Computed values

Crystal  Space group  Case  Method  Remark  Result  measured
orthorhombic CaScZn4 intermetallic  Pmmm, No. 47  (001) plane strained biaxially by -1%  vdW-DF2  -  V/N 20.3 Å³/atom  -
hcp Ag  P63/mmc  +1% biaxial strain in the (11-20) plane  r2SCAN meta-GGA  -  V/N 17.5 Å³/atom  unstrained Ag (P63/mmc): volume = 17.81 Å³/atom (diffraction)
trigonal SiBiSe3  P-31m, No. 162  -  optPBE-vdW  -  formation energy per atom -0.42 eV per atom  -
MgRuPdIn  F-43m  -0.8% biaxial strain in the (111) plane  r2SCAN-L  -  density of states N(E) averaged over approximately EF ± 0.2 eV 0.429 states/eV per atom; mean magnitude of the group velocity on the Fermi surface 5.474 10⁵ m/s; energy difference ΔE with respect to the unstrained lattice 1.852 meV atom⁻¹; average in-plane stress (σxx + σyy)/2 (tensile > 0) -2.271 GPa  -
orthorhombic Ti6Mn3TlSn2 intermetallic  Cmmm, No. 65  -  PET-OMat-S (machine-learned potential)  -  lowest optical phonon frequency at Γ (imaginary shown as negative) 70.73 cm^-1  -
trigonal MgZn5O6 (magnesium zinc oxide)  P-3m1, No. 164  at a pressure of 12 GPa  HSEsol  -  calculated band-gap energy 3.43 eV  -
orthorhombic RhIn2 intermetallic  Cmc21, No. 36  under uniaxial strain of -1.5% in the [001] direction  DFT (PBEsol)  -  V/N 21.7 Å³/atom  -
orthorhombic B2NP  Pmc21, No. 26  -  DFT (PBEsol)  -  V/N 8.6 Å³/atom  -
tetragonal Mg2Y intermetallic  I4/mmm, No. 139  -  MACE-MPA-0 (machine-learned potential)  without LO-TO splitting  top zone-centre optical mode 207 cm^-1  -
half-Heusler MgPtSb  F-43m  -  r2SCAN meta-GGA  -  V/N 20.7 Å³/atom  -
hexagonal Gd2O3  P-3m1  -3.6% biaxial strain in the (10-10) plane, other dimensions held  r2SCAN meta-GGA  without LO-TO splitting  top zone-centre optical mode 523 cm^-1  unstrained Gd2O3 (Ia-3): highest zone-centre phonon = 569 cm⁻¹ (powder, Raman)
hexagonal KBC  P63/mmc, No. 194  -  DFT (PBEsol)  -  lowest optical phonon frequency at Γ (imaginary shown as negative) 103.8 cm^-1  -
AlB2P2As  Imm2  at 7.5 GPa  DFT (PBEsol)  -  V/N 14.1 Å³/atom  -
orthorhombic B4P3Sb  Amm2, No. 38  under uniaxial strain of -0.75% in the [001] direction  HSEsol  -  calculated minimum vertical band gap 1.135 eV  -
triclinic ordered Al0.75Ga0.25O  P1, No. 1  ε = +2.4% along [001], all other strain components zero  evGW@r2SCAN  -  calculated band-gap energy 4.81 eV  -
hexagonal LaCO3F  P-62m, No. 189  -  r2SCAN+D3(BJ)-ATM  -  ε∞ (isotropic average) 3.111; orientationally averaged refractive index in the long-wavelength limit 1.764; refractive index difference ne − no 0.123  -
rhombohedral ordered In0.75Al0.25P  R3m, No. 160  -  DD-PBE0  -  calculated minimum vertical band gap 1.740 eV  In0.75Al0.25P (alloy, P63mc): band gap = 2.05 eV (nanostructure, 300 K, cathodoluminescence)
tetragonal SnGeSi4  I-4m2, No. 119  +2.4% [110]/[001] shear strain  PET-OMAD-S (machine-learned potential)  -  orientation-averaged phonon thermal conductivity at 300 K 26.58 W/(m K); κ_lat ⊥ c at 300 K 30.85 W/(m K); c-axis κ_lat at 300 K 18.04 W/(m K); mean phonon thermal conductivity κph at 300 K, excluding phonon-isotope scattering 29.14 W/(m K)  -
monoclinic La2Se3 (lanthanum selenide)  P21/m, No. 11  -  DFT (PBEsol)  -  V/N 31.5 Å³/atom  -
orthorhombic AlBNP  Pmm2, No. 25  -  r2SCAN meta-GGA  -  lattice parameter a 2.797 Å; b 3.345 Å; length of lattice vector c 4.770 Å; mass density 3.079 g cm⁻³; average distance from each atom to its closest neighbor 1.796 Å; shortest Al nearest-neighbour distance 1.907 Å  -
Cu4Hg2SiGeS8  Pm  -  HSE06 hybrid DFT  -  calculated band-gap energy 1.47 eV  -
tetragonal CdK2GeSe4  I-4, No. 82  -  rMS-RPBEl  -  CBM effective mass 0.38 m₀  -
cubic PtCu2 intermetallic  Fm-3m, No. 225  with the lattice vectors of PtAl2  SCAN  -  density of states N(E) averaged over approximately EF ± 0.2 eV 0.447 states/eV per atom; mean magnitude of the group velocity on the Fermi surface 3.086 10⁵ m/s  -
Ru2CoPtNi2Al6  I4mm  -  r2SCAN meta-GGA  -  calculated band-gap energy 0.00 eV  -
orthorhombic CoCu5 intermetallic  Cmmm, No. 65  -  DFT (PBEsol)  without LO-TO splitting  top zone-centre optical mode 269 cm^-1  -
orthorhombic Ru7Al intermetallic  Fmm2, No. 42  -  TM  -  density of states N(E) averaged over approximately EF ± 0.2 eV 0.943 states/eV per atom  -
cubic K2NaIrH6 (potassium sodium iridium hydride)  Fm-3m, No. 225  -  PET-MAD-S 1.6 (machine-learned potential)  -  formation energy per atom -0.44 eV per atom  -
8H-ZnS  P63mc, No. 186  -  r2SCAN meta-GGA  -  V/N 19.6 Å³/atom  volume = 19.71 Å³/atom (8-layer polytype, diffraction)
Y6BiO12  R-3  -  DFT (PBEsol)  without LO-TO splitting  top zone-centre optical mode 613 cm^-1  -
cubic Ca2AuGa intermetallic  Fm-3m, No. 225  -  PET-OMat-S (machine-learned potential)  -  V/N 24.3 Å³/atom  -
trigonal TaNb2VN4 (tantalum niobium vanadium nitride)  P3m1, No. 156  -  PET-MAD-S 1.6 (machine-learned potential)  -  formation energy per atom -1.34 eV per atom  -
orthorhombic MgIn2O4 (magnesium indium oxide)  Cmcm, No. 63  -  SG4  -  V/N 11.7 Å³/atom  -